Computed values

## Sr2SnS3 in C2/c, (001) surface, 4.0 Å film
HSE06 hybrid DFT results
mean distance to the nearest neighbour: 2.681 Å
distance between the film's outermost nuclei: 2.464 Å
shortest distance between two atoms: 2.431 Å

## tetragonal K₂NaSbO₄ in No. 82, (100) face, thickness t = 6.1 Å
DFT (PBEsol) results
mean distance to the nearest neighbour: 2.113 Å
distance between the film's outermost nuclei: 4.724 Å
shortest distance between two atoms: 1.875 Å

## ZrV2SnSe8 in C2, sheet, 2 layers
DFT-LDA results
net moment: 0.12 μB/atom

## YSc5InN7 in Cm, neutral N vacancy (site 2 of 7), 28-atom cell, from the pure elements
DFT (PBEsol) results
defect formation energy: 2.71 eV

## trigonal Ga₂Al₂NP₃ in No. 156, (112̄0) face, thickness t = 5.5 Å
DFT (PBEsol) results
ionization energy: 5.59 eV

## Heusler HfAu₂In, lead substituting for indium (Pb_In), substitution level 1/8
DFT (PBEsol) results
substitution energy: 1.25 eV

## tetragonal Ta₂Pd₉Ni in No. 123, neutral nickel vacancy (V_Ni), 48 atoms per supercell
r2SCAN meta-GGA results
density of states within about 0.4 eV of the Fermi level: 0.331 states/eV per atom
spin polarisation near the Fermi level: -25.90 %
largest spin moment on one atom: 1.300 μB

## monoclinic LaZnAl in No. 12, neutral antisite zinc on the aluminum sublattice (Zn_Al), 24 atoms per supercell
r2SCAN meta-GGA results
mean outward shift of the defect site's first shell of neighbours: -0.007 Å
largest shift of a host atom: 0.044 Å

## Sc4IrNi2 in R-3m, neutral Sc vacancy (7-fold site), 28-atom cell, from the pure elements
r²SCAN+SOC results
defect formation energy: 3.22 eV

## monoclinic SrTlO₂Br in No. 11, (010) face, thickness t = 8.7 Å
r2SCAN meta-GGA results
calculated smallest direct gap: 2.485 eV

## CsKZn2SbP in C2/m
DFT (PBEsol) results
energy of formation: -0.38 eV/atom

## Ta4SnC2P, (11-20) film, about 8 Å thick (on the ordered crystal's own axes), with Si for the outermost Sn
r2SCAN meta-GGA results
density of states within about 0.2 eV of the Fermi level: 0.508 states/eV per atom

## trigonal palladium trifluoride in No. 150, gold substituting for palladium (Au_Pd) (site 1 of 2), substitution level 1/9
DFT (PBEsol) results
density of states within about 0.4 eV of the Fermi level: 0.390 states/eV per atom

## Sc2ZrIn in I4/mmm, (100) surface, 13.1 Å film
vdW-DF-cx results
work function: 3.52 eV

## Fe4Ni in R-3m, (0001) surface, 10.0 Å film
SOGGA results
work function: 4.73 eV

## BaSn₃, (0001) film, ≈8-Å-thick layer
rVV10 results
density of states within about 0.2 eV of the Fermi level: 0.696 states/eV per atom

## beta-zinc molybdate, titanium substituting for zinc (Ti_Zn), substitution level 1/4
HSE06 hybrid DFT results
lattice constant a: 4.657 Å
lattice constant b: 5.737 Å
lattice constant c: 4.918 Å
mean distance from the doped site to its 6 nearest neighbours: 1.996 Å
change in volume per atom: -0.397 %

## orthorhombic Au₁₂In₃Bi in No. 38, neutral gold vacancy (V_Au) (site 4 of 7), 32 atoms per supercell
SCAN+rVV10 results
density of states within about 0.4 eV of the Fermi level: 0.289 states/eV per atom

## tetragonal La₃Cu in No. 123, (110) face, thickness t = 7.7 Å
r²SCAN+SOC results
remark: doubtful
density of states within about 0.2 eV of the Fermi level: 1.381 states/eV per atom

## trigonal ZnNbF₆ in No. 149, neutral interstitial argon atom (Arᵢ), 24-atom cell, chemical potentials of the pure elements
r²SCAN+SOC results
remark: doubtful: it includes the strain energy of another functional's geometry
defect formation energy: 2.64 eV

## orthorhombic Cu₂HgSiS₂Se₂ in No. 42, (110) face, thickness t = 11.1 Å
DFT (PBEsol) results
electron affinity: 5.34 eV

## rhombohedral Pt₂PdGe₄ in No. 166
SevenNet-0 (machine-learned potential) results
energy of formation: -0.39 eV/atom

## orthorhombic ordered PbSe₀.₅Te₀.₅ in No. 31, (100) face, thickness t = 11.4 Å
HISS results
calculated smallest direct gap: 1.369 eV
measured: bulk PbSe0.5Te0.5 (alloy, Fm-3m): band gap 0.3 eV (300 K, optical gap)

## tetragonal MgHf₄Zr₅ in No. 123, (110) face, thickness t = 8.9 Å
DFT (PBEsol) results
surface energy: 1.63 J/m2

## orthorhombic V₂Ru₅Ir in No. 38, neutral antisite ruthenium on the vanadium sublattice (Ru_V) (site 2 of 2), 32-atom cell, chemical potentials of the pure elements
r²SCAN+SOC results
defect formation energy: 0.43 eV

## cubic LaPtCu₄ in No. 216, gallium substituting for platinum (Ga_Pt), substitution level 1/4
HSE06 hybrid DFT results
density of states within about 0.4 eV of the Fermi level: 0.350 states/eV per atom

## tetragonal CoPdNi₂ in No. 123
rVV10 results
net moment: 0.79 μB/atom

## cubic Fe₁₁Si₅ in No. 221, arsenic substituting for iron (As_Fe) (next to 8 Fe), substitution level 1/22
r2SCAN meta-GGA results
density of states within about 0.4 eV of the Fermi level: 0.524 states/eV per atom
spin polarisation near the Fermi level: 30.58 %
net spin moment of the cell: 21.59 μB
largest spin moment on one atom: 2.905 μB

## hexagonal Mn₅Rh in No. 189, (101̄0) face, thickness t = 3.8 Å
DFT-LDA results
remark: doubtful
calculated band gap: 0.00 eV

## rhombohedral KSmS₂ in No. 166
DFT (PBEsol) results
density of states within about 0.4 eV of the Fermi level: 1.830 states/eV per atom
spin polarisation near the Fermi level: 99.86 %
largest spin moment on one atom: 5.229 μB

## triclinic ordered MgAs₁.₇₅P₀.₂₅ in No. 1
DFT (PBEsol) results
volume: 26.3 Å³/atom

## tetragonal Fe₅Co₂Pd₂Ni in No. 123, chromium substituting for iron (Cr_Fe) (next to 4 Co, 4 Fe and 4 Pd), x_Cr = 20%
DFT (PBEsol) results
lattice constant a: 2.588 Å
lattice constant c: 17.48 Å
mean distance from the doped site to its 12 nearest neighbours: 2.554 Å
change in volume per atom: -1.118 %